Calculated properties

Compound; Space group; Case; Theory; Remark; Result; lab value
β-Ti₃Au; Pm3̄n; -; r²SCAN+D3(BJ)-ATM; -; V/N 16.3 A^3/atom; volume 16.54 Å³/atom (diffraction)
Al2 Sc3 Zn1; P4/mmm; -1.5% biaxial strain parallel to (110); HSEsol; without LO-TO splitting; highest phonon wavenumber at q = 0 (without LO–TO splitting) 309 cm^-1; -
Au2 Hf1 Zr1; P4mm; -; rev-vdW-DF2; -; V/N 19.6 A^3/atom; -
PtPdSi4; P4/mmm; -; OFR2; -; average DOS within approximately ±0.2 eV of the Fermi level 0.316 states/eV per atom; -
Bi1 Hg1 O1 Se1; C2; -; DFT (r2SCAN); -; mean radius of the first coordination shell around the selenium site 2.535 Å; -
Al4PAs3; P-4m2; +2% biaxial strain in the (001) plane; DFT (PBEsol); -; computed energy gap 1.14 eV; -
wurtzite BeO; -; -; DFT (PBEsol); -; V/N 6.9 A^3/atom; volume 6.90 Å³/atom (diffraction)
Ga2 Ru3 Sr1; P6/mmm; -; DFT (r2SCAN); doubtful; V/N 17.8 A^3/atom; -
Cd1 Cl3 Na1; Pm3̄m; -; CHGNet 0.3.0 (machine-learned potential); -; V/N 28.9 A^3/atom; -
B1 N1 Ti2; Cmcm; +0.75% [100]/[010] shear strain; PET-OMat-S (machine-learned potential); -; "elastic strain energy 0.213 meV atom⁻¹; τ_shear 0.972 GPa"; -
Fe1 Ir3; P2/m; -; SevenNet-l3i5 (machine-learned potential); -; "shear modulus (VRH average) 128.8 GPa; Young's modulus E in the Hill approximation 330.5 GPa; Poisson's ratio (Hill) 0.283; longitudinal wave velocity of the polycrystalline aggregate 4.737 km/s; v_t (polycrystal) 2.606 km/s; Debye temperature Θ_D from the average sound velocity 360.1 K"; -
As1 Cd1 Cs1; P4/nmm; -; DFT (r2SCAN); without LO-TO splitting; highest phonon wavenumber at q = 0 (without LO–TO splitting) 167 cm^-1; -